Calculations on TaWV2S8 [Pmm2, No. 25] (biaxial ε_∥ = +0.8%, (010) plane) with HSE06+D3(BJ) yield a density of states within about 0.4 eV of the Fermi level of 0.102 states/eV per atom, a spin polarisation near the Fermi level of -5.50 %, a largest spin moment on one atom of 1.391 μB, an energy relative to the unstrained cell of 1.832 meV/atom and a mean in-plane stress, positive in tension of 2.129 GPa.

With PET-MAD-S 1.6 (machine-learned potential), we obtain for InGaN2 [R-3m] (at 6 GPa) a mean lattice thermal conductivity at 300 K of 8.870 W/(m K), a lattice thermal conductivity across the c axis at 300 K of 8.404 W/(m K), a lattice thermal conductivity along the c axis at 300 K of 9.800 W/(m K) and a mean lattice thermal conductivity at 300 K with a single isotope of each element of 8.893 W/(m K).

With PET-OMat-S (machine-learned potential), we obtain for ZrIrAl [P63/mmc, No. 194] a formation energy of -0.7 eV/atom.

With PBEsol, we obtain for WTi2Al [P42/mmc] a lowest optical phonon at the zone centre (negative if imaginary) of 58.87 cm⁻¹.

With PBEsol, we obtain for Rb4SeTe [R-3m, No. 166] (biaxial ε_∥ = -2.4%, (11-20) plane) a volume of 45 Å³/atom.

Calculations on BaVNiP2 [I-4m2, No. 119] with SevenNet-0 (machine-learned potential) (remark: without LO-TO splitting) yield a highest zone-center phonon of 322 cm-1.

Calculations on ZnCd3S4 [P63mc, No. 186] with PET-OMat-S (machine-learned potential) yield an energy of mixing from CdS and ZnS in the P63mc structure of 7.710 meV/atom.

With BLYP+D3, we obtain for LuGaO3 [Imma, No. 74] a calculated smallest direct gap of 3.550 eV.

Calculations on CdBeSSe [P3m1, No. 156] with r2SCAN+D3(BJ) yield a volume of 21 Å³/atom.

With HSE06, we obtain for MgCd4Se5 [R3m] (+2.4% biaxial strain in the (0001) plane, other dimensions held) a mean distance to the nearest neighbour of 2.670 Å, a shortest distance from Se to its first shell of neighbours of 2.606 Å and a longest distance from Se to its first shell of neighbours of 2.701 Å.

With optPBE-vdW, we obtain for CaYCuSe3 [Cmcm] a calculated smallest direct gap of 1.333 eV.

With HSE06, we obtain for Ga3AlP4 [P-4m2, No. 115] (biaxial ε_∥ = +1.5%, (001) plane) a calculated smallest direct gap of 2.123 eV.

With HSE06, we obtain for cubic antiperovskite Ni3InC a volume of 11 Å³/atom.

Calculations on CaGe2Si2 [P63/mmc] with PET-OMAD-S (machine-learned potential) yield an elastic constant C44 of 49.54 GPa, a Poisson's ratio (Hill average) of 0.284, a longitudinal speed of sound in a polycrystal of 5.087 km/s, a transverse speed of sound in a polycrystal of 2.793 km/s and an elastic Debye temperature of 341.3 K.

With r2SCAN, we obtain for Sn6SiO8 [F-43m] an onset of strong absorption (10 per μm) of 3.168 eV, a reflectance at 589 nm of 19.11 %, a refractive index at 589 nm of 2.554, an extinction coefficient at 589 nm of 0.014, a refractive index at 193 nm of 1.610 and an extinction coefficient at 193 nm of 1.212.

With r2SCAN, we obtain for LuNbS4 [C2/c, No. 15] a lattice constant a of 7.761 Å, a lattice constant b of 13.34 Å, a lattice constant c of 6.103 Å, a density of 5.223 g/cm³, a mean distance to the nearest neighbour of 2.435 Å and a β of the conventional cell of 127.1 °.

With PBEsol, we obtain for Pt2CuAl [P4mm, No. 99] a lowest optical phonon at the zone centre (negative if imaginary) of 89.34 cm⁻¹.

Calculations on zirconium triselenide (ZrSe3) [P21/m, No. 11] with HSE06+D3(BJ) yield a formation energy of -1.3 eV/atom.

With r2SCAN, we obtain for fct iron platinum (remark: without LO-TO splitting) a highest zone-center phonon of 239 cm-1.

Calculations on Y4Co2Pt2BC [I4/mmm, No. 139] with PBEsol (remark: doubtful: the cell and its end members may not have kept one structure) yield an energy of mixing from Y2CoPtC and Y2CoPtB in the P4/mmm structure of 3.826 meV/atom.

When CsICl2 (R-3m) is measured, the formation enthalpy is -511 kJ/mol (powder, reaction calorimetry with aqueous silver nitrate). Calculations on cesium dichloroiodate (CsICl2) [P63/mmc, No. 194] with r2SCAN+D4 (remark: doubtful: it includes the strain energy of another functional's geometry) yield a formation energy of -1.4 eV/atom.

With r2SCAN, we obtain for BaIrGe2 [R-3m, No. 166] a lowest optical phonon at the zone centre (negative if imaginary) of 48.12 cm⁻¹.

Calculations on InGaS2 [I4/mcm] with PBEsol yield a density of states within about 0.2 eV of the Fermi level of 0.073 states/eV per atom, a shear modulus (Hill average) of 25.34 GPa, a Young's modulus (Hill average) of 62.41 GPa, an elastic constant C11 of 72.41 GPa, an elastic constant C12 of 23.96 GPa and an elastic constant C13 of 12.05 GPa.

Calculations on Mg2Rh4GaSi [P4/mmm, No. 123] with r2SCAN+rVV10 (remark: doubtful: it includes the strain energy of another functional's geometry) yield a formation energy of -0.8 eV/atom.